Simulation summary

Formula, Symmetry, Case, Functional, Remark, Result, experiment
Pb₂NbZrO₆, P4/mmm, -, r2SCAN, -, E_f -2.40 eV atom⁻¹, -
GeSi2, I-4m2, -, PBEsol, -, V/N 21.0 Å³/atom, -
LaBi₃, Pm3̄m, -, AM05, doubtful, average v_F 8.149 10⁵ m/s, -
Cs₂MnPtI₆, P3̄m1, -, PBE, -, E_f -0.85 eV atom⁻¹, -
In3GaAl2N6, Cm, "+2% biaxial strain in the (100) plane, other dimensions held", PBE+D3, -, hole conductivity effective mass (directional harmonic mean) 0.310 m_e, -
RuFeO₃, R3m, -, PET-OMat-S (machine-learned potential), -, V/N 13.0 Å³/atom, -
Cu2NiWO6, R3, -, PBEsol, -, net magnetization 0.40 μB per atom, -
carborundum (SiC), R3̄m, -, PBE, doubtful, hole conductivity effective mass (directional harmonic mean) 0.509 m_e, "SiC (4H, P63mc): hole mass 1 m_e (300 K)"
Sn₈SiC, Imm2, -, PET-OMAD-S (machine-learned potential), -, V/N 28.6 Å³/atom, -
Ti2WVO8, Cmmm, -, r2SCAN, not the ground state, net magnetization 0.25 μB per atom, -
IrCoAl₂, P4/mmm, -, SCAN, doubtful: it includes the strain energy of another functional's geometry, E_f -0.96 eV atom⁻¹, -
chalcopyrite silver aluminum ditelluride, -, +1.6% equibiaxial strain in (001), PBE, -, hole conductivity effective mass (directional harmonic mean) 0.246 m_e; energy difference ΔE with respect to the unstrained lattice 2.208 meV/atom; mean in-plane stress σ_∥ (positive = tensile) 0.696 GPa, -
Al₈Te₂Se₅S, Pm, "+4.5% [100] uniaxial strain, lateral dimensions fixed", PBE+D3(BJ), -, electron effective mass m* 0.45 m_e, -
Fe₂CoNi, P4/mmm, uniaxial [001] strain of -0.5%, PBE, -, calculated E_g 0.00 eV, -
Mg₃Zn₅O₈, P3m1, "P3m1-ordered, unlike-pair fraction 25%", SevenNet-l3i5 (machine-learned potential), -, E_f -1.89 eV atom⁻¹, -
InGa₂SbAs₂, P3m1, -, r2SCAN, -, C44 30.26 GPa; Hill-averaged Poisson ratio 0.258; empirically predicted hardness H_V 5.134 GPa; polycrystalline longitudinal sound velocity 4.371 km/s; polycrystalline shear wave velocity 2.497 km/s; elastic Debye temperature θ_D 276.4 K, -
FeNiO₂, P4/mmm, "-2.25% biaxial strain parallel to (001), zero out-of-plane strain", r2SCAN+rVV10, -, "near-Fermi-level density of states (DOS, window half-width ≈ 0.2 eV) 0.635 states/eV per atom; average v_F 1.528 10⁵ m/s; electron spin polarization in an energy window around E_F -100 %; highest spin magnetic moment among all atomic sites 3.785 μ_B", -
Y₂MnFeO₆, P6̄m2, -, PBEsol, not the ground state, V/N 12.2 Å³/atom, -
lead(II) zirconate (PbZrO₃), Amm2, "+1.6% biaxial strain parallel to (001), zero out-of-plane strain", HSE06@PBE, -, calculated E_g 3.67 eV, -
BiSbAs₂O₈, Pm, -, rVV10, doubtful, electron effective mass m* 0.79 m_e, -
zinc-blende CdTe, F-43m, -, PBE+D3(BJ), without LO-TO splitting, highest optical phonon frequency at Γ 144 cm-1, highest zone-centre phonon 141 cm⁻¹ (Raman scattering)
La₅YO₉, P3m1, -, PBE, -, V/N 16.1 Å³/atom, -
NbTaCSi, R3m, -, MACE-MPA-0 (machine-learned potential), -, Voigt–Reuss–Hill shear modulus 52.50 GPa; E_VRH 143.3 GPa; C11 279.0 GPa; C12 138.6 GPa; C13 137.2 GPa; C33 217.3 GPa, -
diindium trisulfide (In₂S₃), R3̄m, same cell size and shape as Sb₂S₃, PBE+D3(BJ), -, C33 15.31 GPa; C44 8.97 GPa; Hill-averaged Poisson ratio 0.216, -
B1 potassium fluoride, -, +1.6% equibiaxial strain in (001), r2SCAN, -, minimum optical phonon frequency ω_min at the Γ point (imaginary modes negative) 171.9 cm-1, -
MnFeGaO4, Imma, -, r2SCAN, -, net magnetization 0.00 μB per atom, "MnFeGaO4 (spinel, Fd-3m): saturation moment per atom 0.119 μB (quenched)"
K2TaBiO6, Fm-3m, -, MACE-MPA-0 (machine-learned potential), -, K_0 121 GPa, -
SiH, P3̄m1, -2% equibiaxial strain in (0001), r2SCAN, -, electron effective mass m* 0.29 m_e, -
TiMoAl₆, Cmmm, -, PBEsol+SOC, doubtful: it includes the strain energy of another functional's geometry, E_f -0.37 eV atom⁻¹, -
barium diiodide (BaI₂), P3̄m1, -, LDA, -, total energy with respect to the Pnma structure 117.5 meV/atom, -
CuAu-ordered GaAlN₂, -, -, MACE-MPA-0 (machine-learned potential), -, V/N 11.2 Å³/atom, -
GeSi₅N₈, R3̄m, -, r2SCAN+rVV10, -, calculated E_g 2.89 eV, -